Na2BeS2 in Ibam by r²SCAN shifted to the HSE06 gap -> n (E ∥ a, λ = 589 nm) 2.03, refractive index at 589 nm for light polarized along b 2.02, refractive index along the c axis at 589 nm 2.08
HgGa4As4S in R3m by r²SCAN shifted to the HSE06 gap -> n_⊥c (λ = 589 nm) 3.57, refractive index along the c axis at 589 nm 3.74
Cs2TlSn2Br7 in I4/mmm by r²SCAN+rVV10 shifted to the HSE06 gap -> n_⊥c (λ = 589 nm) 2.66, refractive index along the c axis at 589 nm 2.35
Ca2MgTeO6 in C2/m, No. 12 by r²SCAN shifted to the HSE06 gap -> refractive index at 589 nm in a direction 54° from the a axis 1.84, refractive index at 589 nm for light polarized along b 1.84, refractive index (589 nm, 19° from c) 1.86
PbBiNpO6 in P4_2nm, No. 102 by r²SCAN shifted to the HSE06 gap -> n_⊥c (λ = 589 nm) 2.35, refractive index along the c axis at 589 nm 2.44
Ag3AuIn3O8 in P-1, No. 2 by r²SCAN shifted to the HSE06 gap -> refractive index (589 nm, 56° from c) 2.13, principal refractive index at 589 nm (25° from b) 2.25, refractive index at 589 nm in a direction 38° from the a axis 2.49
Cs3BiPa2O9 in P-3m1, No. 164 by r²SCAN shifted to the HSE06 gap+SOC -> n_⊥c (λ = 589 nm) 2.40, refractive index along the c axis at 589 nm 2.38
Rb2AlBr5 in I4mm, No. 107 by r²SCAN+rVV10 shifted to the HSE06 gap -> n_⊥c (λ = 589 nm) 1.75, refractive index along the c axis at 589 nm 1.71
LiCuPtO4 in Imma, No. 74 by r²SCAN shifted to the HSE06 gap -> n (E ∥ a, λ = 589 nm) 3.03, refractive index at 589 nm for light polarized along b 2.75, refractive index along the c axis at 589 nm 2.90
CaSc2ZrO6 in R3 by r²SCAN shifted to the HSE06 gap -> n_⊥c (λ = 589 nm) 2.02, refractive index along the c axis at 589 nm 1.96
Rb2TaBr5Cl in I4mm by r²SCAN+rVV10 shifted to the HSE06 gap -> n_⊥c (λ = 589 nm) 1.98, refractive index along the c axis at 589 nm 1.99
C4H4BrN2O3Rb in P2_1/c, No. 14 by r²SCAN+rVV10 shifted to the HSE06 gap -> refractive index (589 nm, 64° from c) 1.56, refractive index at 589 nm in a direction 23° from the a axis 1.76, refractive index at 589 nm for light polarized along b 1.80
YInSe3 in R3m, No. 160 by r²SCAN+rVV10 shifted to the HSE06 gap -> n_⊥c (λ = 589 nm) 2.77, refractive index along the c axis at 589 nm 2.96
Pb2HgNpO6 in R3, No. 146 by r²SCAN shifted to the HSE06 gap -> n_⊥c (λ = 589 nm) 2.54, refractive index along the c axis at 589 nm 2.49
MgMoO4 in Cmcm by r²SCAN shifted to the HSE06 gap -> n (E ∥ a, λ = 589 nm) 1.96, refractive index at 589 nm for light polarized along b 2.00, refractive index along the c axis at 589 nm 2.01 [experiment: MgMoO4 (C2/m): refractive index = 1.83 (powder, at 589 nm, middle principal value, grain immersion in white light), refractive index = 1.84 (powder, at 589 nm, greatest principal value, grain immersion in white light)]
Cu2CoSnS4 in I-42m, No. 121 by r²SCAN shifted to the HSE06 gap -> n_⊥c (λ = 589 nm) 3.71, refractive index along the c axis at 589 nm 4.39